TaNbMo2Co8 (space group P3m1)
functional: MACE-MPA-0 (machine-learned potential)
lowest ω_opt(Γ) (< 0 if imaginary): 77.22 cm⁻¹

rutile-type SiO2, -1.5% uniaxial deformation along [100]
functional: DFT (PBEsol)
unit-cell edge length c: 2.689 angstrom
mass per unit volume: 4.256 g/cm^3
mean NN distance: 1.768 angstrom
shortest O–neighbor distance in the first coordination shell: 1.768 angstrom
maximum first-shell bond length around oxygen: 1.805 angstrom
strain averaged over the two transverse directions: 0.420 %
experimental value: unstrained SiO2 (P42/mnm): a = 4.179, c = 2.665 Å (powder); unstrained SiO2 (stishovite (rutile structure), P42/mnm): density = 4.29 g/cm³ (298 K)

TaWS4 (space group P-6m2), biaxially strained by +3% in the (0001) plane
functional: DFT-LDA
volume: 18 Å³/atom

ReSSe, sheet, using the WSSe cell parameters
functional: revPBE
DOS near EF (about ±0.2 eV): 1.102 states/eV per atom

MnFeNi6 (space group Fm-3m)
functional: MACE-MPA-0 (machine-learned potential)
bulk modulus: 211 GPa

Ge3Si3N8 (space group R3), biaxially strained by -0.8% in the (0001) plane
functional: DFT-LDA
remark: doubtful
orientationally averaged effective hole mass (harmonic average): 1.271 m_0

spinel Si3N4
functional: DFT (PBEsol)
remark: without LO-TO splitting
highest phonon wavenumber at q = 0 (without LO–TO splitting): 956 cm⁻¹
experimental value: Si3N4 (P63/m): highest zone-centre phonon = 1047 cm⁻¹ (Raman)

Ni3PdSi4 (space group Pm), +2.4% uniaxial deformation along [010]
functional: DFT (PBEsol)
DOS near EF (about ±0.2 eV): 0.267 states/eV per atom
strain-induced change in total energy: 2.470 meV/atom
uniaxial tensile stress (negative in compression): 2.891 GPa

InGa2AlS6 (space group R3)
functional: DFT (PBEsol)
mass per unit volume: 4.216 g/cm^3
mean NN distance: 2.400 angstrom
unit-cell edge length a: 6.210 angstrom
unit-cell edge length c: 16.76 angstrom
avg. 1NN shell distance (S site): 2.459 angstrom

HfSiC2 (space group P3m1), biaxially strained by -1% in the (11-20) plane
functional: PET-MAD-S 1.6 (machine-learned potential)
volume: 13 Å³/atom

Co5Ge2Si3 (space group C2/m)
functional: DFT (PBEsol)
shortest Ge–neighbor distance in the first coordination shell: 2.334 angstrom
maximum first-shell bond length around germanium: 2.718 angstrom

Sr2PbZrO6 (space group P4/mmm)
functional: DFT (PBEsol)
E_form: -2.5 eV atom⁻¹